Computed values

Compound, Symmetry, Case, Method, Remark, Result, measured
MnAl2Te4, "I-42m, no. 121", -, PBE+U, -, largest atomic spin magnetic moment 4.498 μB, -
Sr2MnFeO6, P4/mmm, +1.5% biaxial strain in the (001) plane, PBEsol, -, largest atomic spin magnetic moment 2.816 μB; E_strained − E_unstrained 4.646 meV per atom; average of the two in-plane principal stresses (tension taken as positive) 4.770 GPa, -
VNb2TaS8, "Cmmm, no. 65", -, PBE, doubtful, largest atomic spin magnetic moment 1.306 μB, -
ilmenite-type MnSnO3, -, under biaxial strain of +1.5% in the (0001) plane, LDA+U, -, largest atomic spin magnetic moment 4.612 μB, -
TlCrRhO4, C2/c, -, PBE+U, -, largest atomic spin magnetic moment 2.920 μB, -
Gd2Re2O7Br2, "C2/m, no. 12", -, PBE+U, -, largest atomic spin magnetic moment 6.850 μB, -
MnZn4, Im-3m, +2% uniaxial strain along [001], PBEsol, not the ground state, "largest atomic spin magnetic moment 2.778 μB; E_strained − E_unstrained 0.047 meV per atom; uniaxial stress (+ tensile, − compressive) 0.067 GPa", -
CdMnSe2, "C2/m, no. 12", under biaxial strain of -0.5% in the (010) plane, PBEsol, -, largest atomic spin magnetic moment 4.131 μB; E_strained − E_unstrained 0.374 meV per atom; average of the two in-plane principal stresses (tension taken as positive) -0.469 GPa, -
Co3Sn2O8, P21/c, -, r2SCAN, -, largest atomic spin magnetic moment 2.880 μB, -
La7Fe2Zn, "P4/mbm, no. 127", -, PBE, -, largest atomic spin magnetic moment 0.290 μB, -
Mn2ZrSnO6, "R3, no. 146", -, PBE+U, -, largest atomic spin magnetic moment 4.493 μB, -
CoHfO3, "R3c, no. 161", -, PBE, -, largest atomic spin magnetic moment 2.455 μB, -
NaLiFeO2, "Cmc2_1, no. 36", -, r2SCAN, -, largest atomic spin magnetic moment 3.590 μB, -
Re2SeTe3, "P3m1, no. 156", -, PBEsol, doubtful, largest atomic spin magnetic moment 0.498 μB, -
NaFeO2, C2/m, -2% uniaxial strain along [001], PBEsol, -, "largest atomic spin magnetic moment 3.621 μB; E_strained − E_unstrained 2.422 meV per atom; uniaxial stress (+ tensile, − compressive) -3.503 GPa", "unstrained NaFeO2 (β, Pna21): ordered moment = 4.2 μB (for Fe, 290 K)"
Ba2SnRuO6, "C2/m, no. 12", -, PBEsol, -, largest atomic spin magnetic moment 1.242 μB, -
Li8CoO6, "P6_3cm, no. 185", +1% uniaxial strain parallel to [0001], PBE, -, largest atomic spin magnetic moment 0.705 μB, -
Co3Sn2S2, R-3m, -0.5% biaxial strain in the (0001) plane, PBE+rVV10L+U, -, largest atomic spin magnetic moment 1.158 μB, "Co3Sn2S2 (R-3m): ordered moment = 0.28 μB (for Co, roughly, at 8 K, by neutron diffraction, on co-aligned single crystals)"
CdMnTe2, "P3m1, no. 156", lattice fixed to that of CdZnTe2, PBE, -, largest atomic spin magnetic moment 4.176 μB, -
perovskite CrMn2SbO6, -, -, r2SCAN, -, largest atomic spin magnetic moment 4.530 μB, "ordered moment = 4.8 μB (for Mn, 2 K, neutron powder diffraction)"
KCrAs2O7, "C2, no. 5", -, PBEsol, -, largest atomic spin magnetic moment 2.766 μB, -
K6TiMnO7, "Pc, no. 7", -, PBE+U, -, largest atomic spin magnetic moment 2.930 μB, -
MnGeO3, R3c, -3.6% biaxial strain in the (0001) plane, RPBE, -, largest atomic spin magnetic moment 4.370 μB, "unstrained MnGeO3 (orthopyroxene (enstatite type), Pbca): ordered moment = 4.04 μB (for Mn, 4.2 K, second Mn sublattice, neutron diffraction)"
Bi2FeGaO6, "R3, no. 146", -, revPBE, -, largest atomic spin magnetic moment 3.923 μB, -
FeVOF5, "P3_1, no. 144", -, r2SCAN, -, largest atomic spin magnetic moment 4.270 μB, -
NaLiFeF4, "Imma, no. 74", -, PBE+U, -, largest atomic spin magnetic moment 3.780 μB, -
Mo3ReS6Se2, "P3m1, no. 156", -, r2SCAN, -, largest atomic spin magnetic moment 0.760 μB, -
Mn2TiSnO6, R3, on the lattice of Mn2ZrSnO6, LDA+U, -, largest atomic spin magnetic moment 4.568 μB, -
Ba4Cd3Cr2As6, "Cmcm, no. 63", -, PBE, -, largest atomic spin magnetic moment 3.830 μB, -
LuFe2O4, C2/m, -, HSE06, -, largest atomic spin magnetic moment 3.906 μB, -
CoNiF4, "Cmmm, no. 65", -, PBE, -, largest atomic spin magnetic moment 2.626 μB, -
InSbNi2O6, "R3, no. 146", under biaxial strain of +1% in the (0001) plane, PBEsol, -, largest atomic spin magnetic moment 1.393 μB; E_strained − E_unstrained 1.905 meV per atom; average of the two in-plane principal stresses (tension taken as positive) 2.800 GPa, "unstrained InSbNi2O6 (trigonal corundum-related Ni3TeO6 type, R3): ordered moment = 1.89 μB (for Ni, 1.7 K, neutron powder diffraction)"